Calculated properties

| compound | space group | system | observed | theory | volume [Å³ per atom] |
|---|---|---|---|---|---|
| copper sulfate | No. 82 | - | CuSO4 (Pnma): volume 11.36 Å³/atom (diffraction) | r2SCAN | 13 |
| CoC4N2H4I2 | No. 65 | - | - | rVV10 | 14 |
| Ca2MoO5 | No. 5 | - | - | r2SCAN | 15 |
| ScInAl2N4 | No. 123 | - | - | r2SCAN | 10 |
| AuCuZn2 | No. 59 | - | AuCuZn2 (Fm-3m): volume 14.38 Å³/atom (diffraction) | PET-OMat-S (machine-learned potential) | 15 |
| ZrNbSe4 | No. 10 | - | - | rev-vdW-DF2 | 23 |
| Mg2AsN3 | No. 64 | - | - | PBEsol | 11 |
| Zn5HgTe6 | No. 1 | - | - | PBEsol | 26 |
| Sn2ZnCdTe4 | No. 156 | - | - | r2SCAN+rVV10 | 35 |
| Li4WO5 | No. 79 | - | - | HSE06 | 9 |
| CoFe7 | No. 225 | - | - | EAM (force field) | 12 |
| In4S2Se3Te | No. 6 | - | - | LDA | 25 |
| UCuAs2 | No. 129 | (001) in-plane biaxial strain of +0.5% | - | PBEsol | 18 |
| PbMgSe2 | No. 123 | ordered P-1 structure with 67% unlike-atom pairs | - | PET-OMat-S (machine-learned potential) | 26 |
| Ta8Pt | I4/mmm | - | - | r2SCAN | 18 |
| CdGaSbSe | No. 160 | - | - | PBEsol | 28 |